Q: What does DFT (r2SCAN) give for PZT 50/50 (P4mm)?
A: The C11 is 253 GPa, the C12 is 75.2 GPa, the C13 is 82.0 GPa, the C33 is 97.6 GPa, the C44 is 35.0 GPa and the C66 is 73.7 GPa.

Q: What does DFT (r2SCAN) give for CeFeSi (P4/nmm)?
A: The plasma energy is 2.00 eV, the rms Fermi velocity ⟨v_F²⟩^(1/2) is 1.76 ×10⁵ m/s, the product of electrical resistivity ρ and carrier mean free path λ is 24.3 ×10⁻¹⁶ Ω m², the minimum plasma frequency is 1.33 eV, the largest principal plasma frequency is 2.26 eV and the resistivity × MFP along the best axis is 18.1 ×10⁻¹⁶ Ω m².

Task: estimate the r2SCAN+U result for CuMn2(AsO4)2 (P-1).
Answer: total magnetic moment per atom 0.00 Bohr magnetons per atom

Task: estimate the r2SCAN+rVV10 result for Ca5Ge2As2 (Cmce).
Answer: As quadrupolar coupling magnitude 11.1 MHz and max. NQR freq. (As) 5.81 MHz

Task: estimate the DFT (r2SCAN) result for CaY4Zn5 (P4/mmm).
Answer: mean Bader atomic volume of calcium 15.4 Å³, mean Bader atomic volume of yttrium 17.6 Å³ and mean Bader atomic volume of zinc 28.8 Å³

Q: What does r2SCAN shifted to the HSE06 gap give for Eu2BiVO6 (Cmc21)?
A: The RI at 589 nm (along a) is 1.75, the nb(589 nm) is 1.80 and the refractive index along the c axis at 589 nm is 1.86.

Task: estimate the DFT (r2SCAN) result for Nb4Ir5Al (P4/mmm).
Answer: colour parameter L* 79, CIELAB a* -3, CIE 1976 b* coordinate -2 and CIELAB chroma 4

Q: What does DFT (r2SCAN) give for La4NiAu3 (Pmm2)?
A: The Ni-site Vzz is -2.15 ×10²¹ V/m², the asymmetry parameter η of the Ni EFG tensor is 0.01, the Ni quadrupolar coupling magnitude is 8.41 MHz and the max. NQR freq. (Ni) is 4.21 MHz.

Task: estimate the r2SCAN+rVV10 result for Pa2PI2 (P-3m1).
Answer: colour parameter L* 57, CIELAB a* 5, CIE 1976 b* coordinate -7 and CIELAB chroma 9

Task: estimate the DFT (r2SCAN) result for CsZnTiOF5 (Imma).
Answer: r2SCAN gap without SOC 3.65 eV

Q: What does DFT (r2SCAN) give for maghrebite (MgAl2(AsO4)2(OH)2·8H2O)?
A: The ΔE(VB1–VB2) is 0.15 eV.

Q: What does DFT (r2SCAN) give for PtZn2Ga (P6_3/mmc)?
A: The Fermi-level density of states is 0.21 per eV per atom.

Q: What does r2SCAN shifted to the HSE06 gap give for YMnAlS4 (Imma)?
A: The long-wavelength refractive index is 2.38, the high-frequency dielectric constant is 5.67, the n at 589 nm is 2.53, the optical birefringence (λ → ∞) is 0.042, the birefringence value (Δn) at λ = 589 nm is 0.059 and the direct absorption edge (α = 1 μm⁻¹) is 2.54 eV.

Q: What does DFT (r2SCAN) give for SrGaSnH (P3m1)?
A: The cell volume per atom is 22.1 Å^3/atom.
Measurements on it find a volume of 22.59 Å³/atom (diffraction).

Q: What does r2SCAN+rVV10 give for Sc6Sn2BiTe3 (C2/m)?
A: The cell volume per atom is 25.6 Å^3/atom.

Q: What does r2SCAN+rVV10 give for Hg2Cr2TaSe6 (C2/m)?
A: The calculated bandgap is 0.00 eV.

Task: estimate the r2SCAN+rVV10 result for BaAgCrTe3 (P2_1/m).
Answer: density of states effective mass for electrons 1.1 m_0, effective density of states at the conduction band edge at room temperature 3e+19 per cm³, energy of the next same-spin conduction band above the lowest conduction band 0.26 eV, hole effective mass 0.45 m_0, density-of-states mass md* for holes 0.61 m_0 and effective valence band density of states (300 K) 1.2e+19 per cm³

Task: estimate the DFT (r2SCAN) result for terbium pyrogermanate (P4_12_12).
Answer: mean Bader atomic volume of terbium 13.7 Å³, mean Bader atomic volume of germanium 7.9 Å³ and mean Bader atomic volume of oxygen 14.6 Å³

Task: estimate the DFT (r2SCAN) result for monoclinic LiErO2.
Answer: average Bader charge of Li 0.89 e, average Bader charge of Er 2.14 e and average Bader charge of O -1.52 e

Task: estimate the r2SCAN+U result for BaNiF5 (P2_12_12_1).
Answer: depth of the opposite-spin VBM below the overall VBM 0.90 eV and fully spin-polarised energy range at the bottom of the conduction band 1.52 eV

Q: What does DFT (r2SCAN) give for ScAuZn (P-62m)?
A: The imaginary dielectric function ε2 (interband only) at 0.5 eV is 53, the imaginary dielectric function ε2 (interband only) at 0.75 eV is 46, the imaginary dielectric function ε2 (interband only) at 1 eV is 28, the imaginary dielectric function ε2 (interband only) at 1.25 eV is 23, the imaginary dielectric function ε2 (interband only) at 1.5 eV is 22 and the imaginary dielectric function ε2 (interband only) at 2 eV is 25.

Q: What does DFT (r2SCAN) give for V2Ir2Pd (P4/mbm)?
A: The nearest-neighbour V–Ir distance is 2.48 Å and the NN Pd–Pd separation is 2.79 Å.

Task: estimate the r2SCAN+rVV10 result for gibbsite Al(OH)3 (P21/c).
Answer: average Bader charge of Al 2.60 e, average Bader charge of O -1.48 e and average Bader charge of H 0.61 e

Q: What does DFT (r2SCAN) give for ZrPtCu (I4mm)?
A: The volume-normalized absorption cross section of a small nanosphere in water (400–700 nm) is 10 μm²/μm³ and the volume-normalized absorption cross section of a small nanosphere in water (700–1350 nm) is 4.5 μm²/μm³.